Calculated properties

PbCaZrTiO6 (I-4) / DFT-r2SCAN (remark: doubtful) / hole effective mass (harmonic mean over directions) 1.341 mₑ
FeCoPtNi (Pmm2), (110) surface, 4.2 Å film / DFT-PBEsol / theoretical bandgap 0.00 eV
baddeleyite TiO2 / DFT-HSE06 / theoretical bandgap 3.73 eV [experimental value: TiO2 (phase not stated): band gap = 3.0 eV (298 K)]
ordered Al0.25Ga0.75N (P-43m) / PET-OMat-S (machine-learned potential) / polycrystalline shear wave velocity 4.569 km/s / θD^el 668.6 K
PbHgTe2 (R3m), nanosheet, 3 layers thick / optB86b-vdW (remark: doubtful) / CBM depth below vacuum 4.92 eV
BaCoNiAs2 (I-4m2) / DFT (LDA) / N(E) within ~0.2 eV of EF 1.040 states/eV per atom / near-EF spin polarization -13.39 % / largest atomic spin magnetic moment 0.391 Bohr magnetons
Pt2Si3C3Sn2 (P3m1), substitutional N on the C site (next to 1 Si), 1 out of 12 / DFT-PBEsol / unit-cell parameter a 3.200 Å / c-axis lattice parameter 16.53 Å / average distance from the impurity site to its closest neighbour 1.772 Å / relative change in volume per atom -0.339 %
FeB-type TiSi (Pnma) / DFT-PBEsol / unit-cell parameter a 6.455 Å / b-axis lattice constant 3.622 Å / c-axis lattice parameter 4.963 Å / density 4.348 g/cc / avg. NN distance rNN 2.468 Å / minimum atomic pair distance r_min 2.391 Å [experimental value: a = 6.55, b = 3.64, c = 4.99 Å (published cell of synthetic TiSi, on the paper's own axes), density = 4.24 g/cm³ (orthorhombic)]
ZnHgSTe (P3m1), neutral vacancy on the Te sublattice, cell size N_atoms = 36 / DFT-HSE06 / theoretical largest energy gap near the Fermi level 1.257 eV / theoretical HOMO-LUMO gap 1.257 eV
Ba4Mg2In2Si3Ge (Fmm2), neutral antisite Ge on the Mg sublattice (next to 1 Ge and 2 Si), vs. pure elements, 24 atoms/cell / DFT-r2SCAN / E_form -0.21 eV
Pt3Ge2 (Cmcm), Bi substituting for Ge (7-fold site), 25% Bi / DFT-PBEsol / N(E) within ~0.4 eV of EF 0.372 states/eV per atom
Al6PAs2Sb3 (Pm) / DFT-PBE / density 3.741 g/cc / avg. NN distance rNN 2.511 Å / unit-cell parameter a 5.919 Å / b-axis lattice constant 4.202 Å / c-axis lattice parameter 12.64 Å / angle β between the conventional lattice vectors a and c 90.02 degrees
GeSi2C2Sn (P3m1) / DFT-PBEsol / N(E) within ~0.4 eV of EF 0.144 states/eV per atom
Mn3Ge (Pm-3m), (111) slab, slab thickness = 6.2 Å / WC / electron work function 4.45 eV
Al3InGa2P3As3 (Cm) / PET-MAD-S 1.6 (machine-learned potential) / vL (polycrystal) 5.537 km/s / polycrystalline shear wave velocity 3.161 km/s / θD^el 370.9 K
ordered Mg0.5Zn0.5O (P-4m2), neutral antisite Zn on the Mg sublattice, cell size N_atoms = 32 / HSE06@PBE / theoretical largest energy gap near the Fermi level 3.567 eV / theoretical HOMO-LUMO gap 3.567 eV [experimental value: Mg0.5Zn0.5O (alloy): band gap = 4.5 eV (film)]